DFT results

1. SrSeO$_{3}$ (space group Pnma, #62): hybrid DFT (HSE06) atomic volume 16 Å3/atom; vs experiment: SrSeO3 (P21/m): volume = 15.29 Å³/atom (295 K, diffraction)
2. La$_{3}$N$_{2}$S (space group P$\bar{3}$m1, #164): SevenNet-0 (machine-learned potential) atomic volume 21 Å3/atom
3. MgSbTe$_{2}$Br (space group C2/m, #12): DFT (r2SCAN) atomic volume 32 Å3/atom
4. Ti5CrSi2 (space group P-4m2): DFT (PBEsol) atomic volume 14 Å3/atom
5. Ti$_{4}$O$_{5}$ (space group I4/m, #87): DFT (r2SCAN) atomic volume 10 Å3/atom
6. RbCdIrCl$_{6}$ (space group C2, #5): DFT (PBEsol) atomic volume 29 Å3/atom
7. nordenskiöldine (CaB$_{2}$SnO$_{6}$): DFT (PBEsol) atomic volume 11 Å3/atom; vs experiment: volume = 10.96 Å³/atom (diffraction)
8. CaO$_{2}$ (space group C2/c, #15): DFT (r2SCAN) atomic volume 12 Å3/atom
9. TiMnFeAl (space group F$\bar{4}$3m, #216): DFT (r2SCAN) (remark: doubtful) atomic volume 14 Å3/atom
10. MgZrPd$_{2}$ (space group Fm$\bar{3}$m, #225): DFT (PBEsol) atomic volume 17 Å3/atom
11. HfTiMnRu (space group F$\bar{4}$3m, #216): DFT (PBEsol) atomic volume 15 Å3/atom
12. CoAl$_{6}$ (space group Fmmm, #69): DFT (r2SCAN) atomic volume 15 Å3/atom
13. Ca$_{4}$GeTe$_{5}$ (space group I4, #79): DFT (r2SCAN) atomic volume 32 Å3/atom
14. FeIr$_{4}$Rh$_{3}$ (space group C2/m, #12): DFT (r2SCAN) atomic volume 14 Å3/atom
15. Sc$_{2}$PS (space group Pmmn, #59): PET-OMAD-S (machine-learned potential) atomic volume 18 Å3/atom
16. Ti$_{2}$Ta$_{3}$NbMn$_{6}$ (space group I4mm, #107): DFT (PBEsol) atomic volume 13 Å3/atom